| Crystal | Symmetry | Case | measured | Theory | Result |
|---|---|---|---|---|---|
| HfCo2Sn | P42/mmc | spins ferromagnetic | HfCo2Sn (AlCu2Mn type, Fm-3m): density 11.56 g/cm³ (X-ray density) | DFT-PBEsol | lattice constant a 6.181 Å; lattice constant c 6.220 Å; density 11.60 g/cm³; mean distance to the nearest neighbour 2.666 Å |
| rhombohedral C6GeSi7 | R3m, no. 160 | - | - | r2SCAN+rVV10 | lattice constant a 3.053 Å; lattice constant c 62.84 Å; density 3.352 g/cm³; mean distance to the nearest neighbour 1.918 Å; shortest distance from Ge to its first shell of neighbours 2.485 Å; longest distance from Ge to its first shell of neighbours 2.485 Å |
| rhombohedral Bi2Sb6Sn3 | R3m, no. 160 | at 0.5 GPa | - | DFT-r2SCAN | lattice constant a 4.398 Å; lattice constant c 60.33 Å; density 7.417 g/cm³; mean distance to the nearest neighbour 3.007 Å; shortest distance from Bi to its first shell of neighbours 3.023 Å; longest distance from Bi to its first shell of neighbours 3.397 Å |
| orthorhombic CaO3Zn2 | Immm, no. 71 | at 10 GPa | - | DFT-HSE06 | lattice constant a 3.069 Å; lattice constant b 4.147 Å; lattice constant c 10.21 Å; density 5.594 g/cm³; mean distance to the nearest neighbour 2.032 Å; shortest distance from O to its first shell of neighbours 1.910 Å |
| InScN2 | P-3m1 | P-3m1 order with 50% unlike pairs | - | DFT-HSE06 | lattice constant a 3.727 Å; lattice constant c 9.284 Å; density 5.585 g/cm³; mean distance to the nearest neighbour 2.152 Å |
| orthorhombic CdO4Sn2Zn | Imm2, no. 44 | - | - | r2SCAN+rVV10 | lattice constant a 5.433 Å; lattice constant b 5.601 Å; lattice constant c 8.616 Å; density 6.070 g/cm³; mean distance to the nearest neighbour 2.088 Å |
| monoclinic GeS4Sr2 | P21/m, no. 11 | - | density 3.56 g/cm³ (monoclinic, calculated from X-ray cell) | DFT-HSE06 | lattice constant a 6.750 Å; lattice constant b 6.727 Å; lattice constant c 8.252 Å; density 3.505 g/cm³; mean distance to the nearest neighbour 2.429 Å; β of the conventional cell 108.0 ° |
| C14H12O8S4 | P-1 | +1.2% uniaxial strain along [100] | C14H12O8S4 (P-1): a = 6.867, b = 7.878, c = 8.434 Å (single crystal, 100 K, single-crystal X-ray diffraction, on the paper's own axes) | r2SCAN+D3(BJ) | lattice constant a 6.940 Å; lattice constant b 7.711 Å; lattice constant c 8.361 Å; density 1.723 g/cm³; mean distance to the nearest neighbour 1.249 Å; shortest distance from H to its first shell of neighbours 1.086 Å |
| monoclinic C6H8Cl2N2Ni | P2/c, no. 13 | at 6 GPa | - | r2SCAN+rVV10 | lattice constant a 6.291 Å; lattice constant b 9.810 Å; lattice constant c 6.174 Å; density 2.345 g/cm³; mean distance to the nearest neighbour 1.243 Å; shortest distance from Cl to its first shell of neighbours 2.088 Å |
| tetragonal perovskite BTO | - | +1.2% uniaxial strain along [110] | unstrained BaTiO3 (P4mm): a = 3.99 Å; unstrained BaTiO3 (perovskite, P4mm): density 6.02 g/cm³ | DFT-PBEsol | lattice constant a 3.981 Å; lattice constant c 4.010 Å; density 6.093 g/cm³; mean distance to the nearest neighbour 2.096 Å; mean transverse strain -0.383 % |
| Ni3B2 | P4/mbm | at 6 GPa | Ni3B2 (phase not stated) at ambient pressure: density 7.5 g/cm³ (pycnometric) | DFT-PBEsol | lattice constant a 5.335 Å; lattice constant c 2.842 Å; density 8.117 g/cm³; mean distance to the nearest neighbour 2.010 Å; mean distance from the Ni site to its first shell of neighbours 2.118 Å |
| rhombohedral Be2Mg2Te5Zn | R3m, no. 160 | at 1 GPa | - | DFT-r2SCAN | lattice constant a 3.968 Å; lattice constant c 49.72 Å; density 5.657 g/cm³; mean distance to the nearest neighbour 2.779 Å; shortest distance from Mg to its first shell of neighbours 2.897 Å; longest distance from Mg to its first shell of neighbours 2.953 Å |
| monoclinic O5PdS2 | C2/c, no. 15 | +2.4% biaxial strain in the (010) plane | - | rev-vdW-DF2 | lattice constant a 11.87 Å; lattice constant b 6.108 Å; lattice constant c 6.535 Å; density 3.513 g/cm³; mean distance to the nearest neighbour 1.604 Å; shortest distance from S to its first shell of neighbours 1.517 Å |
| orthorhombic B4Nb | Immm, no. 71 | - | - | DFT-r2SCAN | lattice constant a 3.026 Å; lattice constant b 5.121 Å; lattice constant c 5.882 Å; density 4.961 g/cm³; mean distance to the nearest neighbour 1.903 Å |
| cubic Br3CsHg | Pm-3m, no. 221 | - | a = 5.78 Å (perovskite, cubic perovskite cell) | DFT-r2SCAN | lattice constant a 5.608 Å; density 5.396 g/cm³; mean distance to the nearest neighbour 3.037 Å |
| tetragonal CuGe4Se3Te2 | I4mm, no. 107 | at 1 GPa | - | DFT-r2SCAN | lattice constant a 3.976 Å; lattice constant c 28.80 Å; density 6.171 g/cm³; mean distance to the nearest neighbour 2.599 Å; shortest distance from Cu to its first shell of neighbours 2.642 Å; longest distance from Cu to its first shell of neighbours 2.814 Å |
| rhombohedral Sn2Te3 | R-3m, no. 166 | +3.6% biaxial strain in the (0001) plane | - | r2SCAN+rVV10 | lattice constant a 4.384 Å; lattice constant c 29.16 Å; density 6.364 g/cm³; mean distance to the nearest neighbour 3.026 Å; shortest distance from Sn to its first shell of neighbours 2.994 Å; longest distance from Sn to its first shell of neighbours 3.157 Å |
| monoclinic C6H6IP | P21/m, no. 11 | - | - | HSE06+D3 | lattice constant a 7.114 Å; lattice constant b 7.023 Å; lattice constant c 7.876 Å; density 1.997 g/cm³; mean distance to the nearest neighbour 1.247 Å; β of the conventional cell 94.22 ° |
| tetragonal Al4Ni5W | P4/mmm, no. 123 | -1.5% biaxial strain in the (001) plane | - | DFT-r2SCAN | lattice constant a 2.755 Å; lattice constant c 15.61 Å; density 8.203 g/cm³; mean distance to the nearest neighbour 2.479 Å; shortest distance from W to its first shell of neighbours 2.634 Å; longest distance from W to its first shell of neighbours 2.755 Å |
| Rb2FeO4 | Cmcm | no spin | - | DFT-PBEsol | lattice constant a 6.173 Å; lattice constant b 10.49 Å; lattice constant c 8.380 Å; density 3.558 g/cm³; mean distance to the nearest neighbour 1.993 Å |
| monoclinic AlAs5Ga6N2 | Cm, no. 8 | - | - | DFT-HSE06 | lattice constant a 12.42 Å; lattice constant b 3.799 Å; lattice constant c 11.25 Å; density 5.326 g/cm³; mean distance to the nearest neighbour 2.219 Å; β of the conventional cell 94.94 ° |
| tetragonal Fe7Ga | I4/mmm, no. 139 | - | - | DFT-PBEsol | lattice constant a 3.989 Å; lattice constant c 11.31 Å; density 8.504 g/cm³; mean distance to the nearest neighbour 2.426 Å |
| LiCrSe2 | R-3m | - | - | DFT-r2SCAN | lattice constant a 3.695 Å; lattice constant c 18.74 Å; density 4.876 g/cm³; mean distance to the nearest neighbour 2.600 Å |
| rhombohedral Cd2SSe | R-3m, no. 166 | - | - | DFT-r2SCAN | lattice constant a 3.943 Å; lattice constant c 19.32 Å; density 6.433 g/cm³; mean distance to the nearest neighbour 2.772 Å; shortest distance from Se to its first shell of neighbours 2.822 Å; longest distance from Se to its first shell of neighbours 2.822 Å |